When a (001)-oriented film of Ir4LaGe6 (about 9 Å thick (on the ordered crystal's own axes), with Sn for the outermost Ge) is calculated with GGA-PBEsol, the work function is 4.52 eV.
When mercury on the aluminum site in ordered Sc0.5Al0.5N in Pmc21, orthorhombic (1 in 8) is calculated with GGA-PBEsol, the unit-cell edge length a is 3.480 Å, the unit-cell edge length b is 6.161 Å, the c lattice constant is 4.429 Å, the average bond length at the dopant site (4 nearest neighbors) is 2.280 Å and the relative variation of the volume per atom is 2.183 %.
When a neutral silver vacancy (site 3 of 3) in Ag5Sc4Mg in P4/mmm, tetragonal (40-atom cell) is calculated with r²SCAN, the average nearest-neighbor outward relaxation at the defect site is -0.081 Å and the largest displacement magnitude among host-lattice atoms is 0.125 Å.
When a neutral titanium vacancy in TiN3Cl3 in P-1, triclinic (28-atom cell) is calculated with SCAN+rVV10, the net spin magnetic moment per cell is 2 μB and the largest atomic spin magnetic moment is 0.394 μB.
When the (010) surface plane of CdPb5Se6 in C2/m, monoclinic (12.8 Å film) is calculated with GGA-PBEsol, the conduction band minimum below the vacuum level is 3.78 eV.
We ran GGA-PBEsol on the (101) surface plane of Mn2TaTi3 in P4/mmm, tetragonal (11.3 Å film) and found that its work function is 3.83 eV.
We ran rVV10 on a neutral sulfur interstitial in SnHfS4 in C2/m, monoclinic (36-atom cell, from the pure elements) and found that its ΔEf is 0.60 eV.
We ran LDA on an atomically thin sheet of ordered Hf0.25Zr0.5Ti0.25S2 in Pm, monoclinic (1 layer) and found that its calculated energy band gap is 0.61 eV.
When neutral manganese on the nickel site in NiFe3Mn3 in R3m, rhombohedral (28-atom cell) is calculated with GGA-PBEsol (remark: doubtful), the average DOS within approximately ±0.4 eV of the Fermi level is 1.202 states/eV per atom, the spin polarisation near the Fermi level is 12.18 %, the net spin magnetic moment per cell is 29.51 μB and the largest atomic spin magnetic moment is 2.250 μB.
We ran BLYP on InRhNbLi in F-43m, cubic (remark: doubtful) and found that its effective mass of electrons is 0.27 m₀.
When ordered Cd0.25Zn0.75S in P-4m2, tetragonal is calculated with HSE, the calculated largest gap near EF is 2.854 eV and the calculated ε(lowest unoccupied) − ε(highest occupied) is 2.854 eV. Experiment gives Cd0.25Zn0.75S (alloy, P63mc) a band gap of 3.2 eV (film, optical absorption).
When a neutral Rb vacancy in RbTlC2O6 in R-3 (40-atom cell, from the pure elements) is calculated with r²SCAN, the ΔEf is 5.39 eV.
When Sc3YGe8 in C222, orthorhombic is calculated with vdW-DF2 (remark: doubtful: it includes the strain energy of another functional's geometry), the mixing enthalpy with respect to I41/amd YGe2 and I41/amd ScGe2 is 11.63 meV/atom.
When selenium on the sulfur site in AgHS in C2/m, monoclinic (1 in 16) is calculated with r²SCAN, the unit-cell edge length a is 7.636 Å, the unit-cell edge length b is 4.400 Å, the c lattice constant is 6.130 Å, the average distance from the dopant site to its nearest neighbor is 1.472 Å and the relative variation of the volume per atom is 0.629 %.
We ran sX-LDA on SnScSbTe4 in Cm, monoclinic and found that its calculated energy band gap is 0.52 eV.
We ran vdW-DF-C09 on tin on the scandium site in orthorhombic perovskite AlScO3 (1 in 8) and found that its calculated largest gap near EF is 2.609 eV and its calculated ε(lowest unoccupied) − ε(highest occupied) is 0.102 eV.